formula & space group & case & theory & remark & result & observed \\
\hline
Co4Cu3Al7 & P3m1 & -1.6% uniaxial strain along [11-20] & GGA-PBE & - & mean atomic volume 13.1 A^3/atom & - \\
Co2AgSn & Fm-3m & - & PET-OMat-S (machine-learned potential) & not the ground state & B$_{0}$ 140 GPa & - \\
barium aluminum hafnium oxide BaAl$_{2}$HfO$_{6}$ & #123 & - & MACE-MPA-0 (machine-learned potential) & - & elastic constant C$_{44}$ 94.05 GPa; polycrystalline Poisson's ratio ν (Hill average) 0.286; speed of sound (longitudinal, polycrystalline) 6.481 km s⁻¹; transverse elastic wave velocity in the polycrystal 3.549 km s⁻¹; Debye temperature from elastic constants 532.2 K & - \\
potassium copper antimonide K$_{5}$CuSb$_{2}$ & #166 & - & GGA-PBEsol & - & lowest optical phonon frequency at Γ (imaginary shown as negative) 36.90 1/cm & - \\
lead cadmium hydride Pb$_{2}$CdH$_{6}$ & #139 & - & GGA-PBEsol & - & calculated density 8.119 g cm⁻³; mean nearest-neighbour (NN) spacing 2.090 Å; a 4.222 Å & - \\
boron nitride & #42 & - & DFT-LDA & - & mean atomic volume 8.8 A^3/atom & BN (F-43m): volume 5.91 Å³/atom (diffraction) \\
2H-tungsten diselenide & - & -3.6% axial strain in the [0001] direction & PBE+D3(BJ) & - & E$_{strain}$ 6.839 meV atom⁻¹; uniaxial stress σ (positive in tension) -3.282 GPa & - \\
TiGe$_{2}$O$_{6}$ & #5 & - & GGA-PBEsol & - & a 9.522 Å; b 4.983 Å; c 5.779 Å; calculated density 3.503 g cm⁻³; mean nearest-neighbour (NN) spacing 1.754 Å; conventional unit-cell parameter β 91.48 ° & - \\
HfGeO4 & P-4m2 & - & LDA+U & - & electron effective mass m* 0.25 mₑ & - \\
Mo-Co-Ni compound MoCoNi & #156 & - & PET-OMat-S (machine-learned potential) & - & B$_{0}$ 194 GPa & - \\
PZT 50/50 & #25 & (001) plane strained biaxially by +1% & GGA-PBEsol & - & lowest optical phonon frequency at Γ (imaginary shown as negative) -65.04 1/cm & - \\
TiSiC$_{2}$ & #160 & - & PET-OMat-S (machine-learned potential) & - & mean atomic volume 11.9 A^3/atom & - \\
Li2BeSiO4 & Pc & +2.25% uniaxial strain along [010] & HSE06@PBE & - & theoretical band-gap energy 7.79 eV & - \\
AlInPSb & #25 & [010], [100] shear strain component = +4.5% & MACE-MPA-0 (machine-learned potential) & - & E$_{strain}$ 2.904 meV atom⁻¹; shearing stress 0.756 GPa & - \\
GST124 & - & ultrathin sheet, uniaxial Δa/a$_{0}$ = +4%, with a the shortest lattice vector & DFT-LDA & doubtful & E$_{vac}$ − E$_{VBM}$ 4.90 eV & - \\
copper(II) chloride & #123 & - & PBE+D3(BJ) & - & calculated density 2.981 g cm⁻³; mean nearest-neighbour (NN) spacing 2.247 Å; a 4.494 Å; c 3.709 Å; shortest interatomic distance involving Cu 2.247 Å & CuCl2 (C2/m): density 3.39 g/cm³ (293 to 298 K) \\
lead aluminum zirconium oxide PbAl$_{2}$ZrO$_{6}$ & #123 & at the lattice parameters of BaAl$_{2}$ZrO$_{6}$ & GGA-PBE & - & directionally averaged hole effective mass (harmonic mean) 2.191 mₑ & - \\
lead hafnium titanium oxide Pb$_{2}$HfTiO$_{6}$ & #25 & (001) plane strained biaxially by +1.6% & GGA-PBEsol & - & mean atomic volume 13.6 A^3/atom & - \\
Pb2ZrSnO6 & Fm-3m & - & MACE-MPA-0 (machine-learned potential) & without LO-TO splitting & highest Γ-point phonon frequency 757 1/cm & - \\
HfTaN2 & P-6m2 & - & DFT-LDA & - & formation enthalpy -1.82 eV atom⁻¹ & - \\
B3 magnesium selenide & - & - & PET-OMat-S (machine-learned potential) & - & speed of sound (longitudinal, polycrystalline) 4.556 km s⁻¹; transverse elastic wave velocity in the polycrystal 2.210 km s⁻¹; Debye temperature from elastic constants 246.5 K & - \\
titanium orthosilicate & #216 & - & DFT-LDA & doubtful & directionally averaged hole effective mass (harmonic mean) 1.541 mₑ & - \\
Ta-Ti-Ru compound Ta$_{5}$Ti$_{2}$Ru$_{7}$ & #123 & - & GGA-PBEsol & - & mean atomic volume 15.1 A^3/atom & - \\
MgI$_{2}$O$_{6}$ & #4 & [010], [001] shear strain component = +6.75% & HSE06@PBE & - & theoretical band-gap energy 4.76 eV & - \\
nickel hydride Ni$_{2}$H & #166 & - & SevenNet-l3i5 (machine-learned potential) & - & mean atomic volume 7.8 A^3/atom & - \\
magnesium copper oxide Mg$_{5}$CuO$_{6}$ & #12 & - & GGA-PBE & - & formation enthalpy -2.32 eV atom⁻¹ & - \\
ZrTaCN & #156 & - & GGA-PBEsol & - & mean atomic volume 11.7 A^3/atom & - \\
indium aluminum arsenide InAl$_{2}$As$_{3}$ & #156 & - & PET-OMat-S (machine-learned potential) & - & B$_{0}$ 59 GPa & - \\
Mn-Fe compound MnFe$_{3}$ & #123 & - & AM05 & - & net magnetic moment μ 1.80 Bohr magnetons per atom & - \\
hafnium titanium niobium silicide HfTi$_{2}$NbSi$_{8}$ & #38 & (001) plane strained biaxially by +4.5% & GGA-PBEsol & - & a 7.504 Å; b 3.708 Å; c 13.28 Å; calculated density 5.320 g cm⁻³; mean nearest-neighbour (NN) spacing 2.593 Å; minimum first-shell coordination distance d$_{min}$ of Hf 2.733 Å & - \\
CoCu & R-3m & - & PW91 & doubtful: it includes the strain energy of another functional's geometry & formation enthalpy 0.16 eV atom⁻¹ & - \\
ZrSiN$_{2}$O & #9 & at the lattice parameters of GeSiN$_{2}$O & rev-vdW-DF2 & - & directionally averaged hole effective mass (harmonic mean) 1.201 mₑ & - \\